Lattice constant a: theory against experiment

CaMn2As2 (P-3m1): calculated: PBE 4.159 Å; r2SCAN 4.225 Å | experiment: 4.239 Å (X-ray diffraction); 4.238 Å (trigonal CaAl2Si2-type, 300 K, hexagonal setting, powder XRD Rietveld)
double perovskite Ba2ScNbO6 (Fm-3m): calculated: PBE 8.308 Å; r2SCAN 8.238 Å; HSE06 8.213 Å; LDA 8.146 Å; PBEsol 8.191 Å | experiment: 8.234 Å (X-ray powder diffraction)
TlCuS (P4/nmm): calculated: r²SCAN+rVV10 3.855 Å | experiment: 3.922 Å (X-ray diffraction)
ScMn6Sn6 (P6/mmm): calculated: PBE 5.407 Å; PBEsol 5.327 Å | experiment: 5.489 Å; 5.465 Å (powder X-ray diffraction)
LaIr3 (R-3m): calculated: LDA 5.312 Å; PBEsol 5.345 Å; r2SCAN 5.391 Å; rev-vdW-DF2 5.383 Å; revPBE 5.434 Å; PBE 5.409 Å; HSE06 5.361 Å; PBE0 5.364 Å | experiment: 5.32 Å (rhombohedral PuNi3 type, hexagonal setting, diffraction)
Mn2O3 (R-3): calculated: r2SCAN 10.37 Å | experiment: 10.304 Å (diffraction)
BaNb7O9 (P4/mmm): calculated: r2SCAN 4.201 Å | experiment: 4.195 Å (diffraction)
Cs3As (P63cm): calculated: PBEsol 10.64 Å; r²SCAN-L 10.83 Å; vdW-DF2 11.29 Å; LDA 10.33 Å; vdW-DF-cx 10.6 Å; r2SCAN 10.85 Å; HSE06+D3 10.48 Å; PBE 11.06 Å | experiment: 10.783 Å (single crystal, 293 K, single-crystal X-ray diffraction)